DFT results

SnCo7 in Fm-3m, #225 by DFT-LDA => density of states N(E) averaged over approximately E_F ± 0.2 eV 1.464 states/eV per atom, spin polarisation near the Fermi level -72.68 %, maximum local spin moment 1.797 Bohr magnetons
La7YO12 in Pm by DFT (PBEsol) => lowest photon energy hν with α ≥ 10 μm⁻¹ 4.073 eV, reflectance at 589 nm 16.96 %, refractive index at a wavelength of 589 nm 2.401, imaginary refractive index (589 nm) 0.000, refractive index at a wavelength of 193 nm 2.418, imaginary refractive index (193 nm) 1.208
W2Si in P-31m by DFT-LDA => density of states N(E) averaged over approximately E_F ± 0.2 eV 0.397 states/eV per atom
C28H14Cl2N4 in P-1 by r2SCAN+D3(BJ) => lowest Γ-point phonon frequency excluding acoustic modes (imaginary reported as negative) 48.73 1/cm
AlPt2Ti in P4/mmm, #123, keeping the TiCu2Al lattice by r2SCAN meta-GGA (remark: doubtful: differences from other cells or methods may come from unequal k-meshes, smearings or other settings) => elastic modulus C11 211.1 GPa, elastic modulus C12 366.8 GPa, elastic modulus C13 292.5 GPa, elastic modulus C33 432.5 GPa, elastic modulus C44 163.6 GPa
SnCd2STe2 in P-3m1, on the lattice of SnGe2STe2 by DFT-LDA => computed bandgap 0.00 eV
Ga2Cr2La in I4/mmm, #139 by r2SCAN meta-GGA => net magnetic moment μ 0.00 Bohr magnetons per atom
AlFe in R-3m, #166 by PBEsol+SOC (remark: not the ground state) => density of states N(E) averaged over approximately E_F ± 0.2 eV 0.659 states/eV per atom, maximum local spin moment 1.998 Bohr magnetons, magnitude of the largest atomic orbital magnetic moment 0.084 Bohr magnetons, ΔE (vs. Pnma phase) 122.8 meV per atom; vs experiment: AlFe (Pm-3m): ordered moment 0 μB (for Fe)